DFT results

Formula & Space group & System & measured & Method & Result \\
\hline
Fe3Ni3Si2 & Pmmm & +1% biaxial strain in the (100) plane & - & MACE-MPA-0 (machine-learned potential) & energy relative to the unstrained cell 0.757 meV/atom; mean in-plane stress, positive in tension 1.062 GPa \\
BaTiO3 & I4/m & +2% biaxial strain in the (001) plane & unstrained BaTiO3 (R3m): volume 12.84 Å³/atom (diffraction) & PBE & volume 16.1 Å³ per atom \\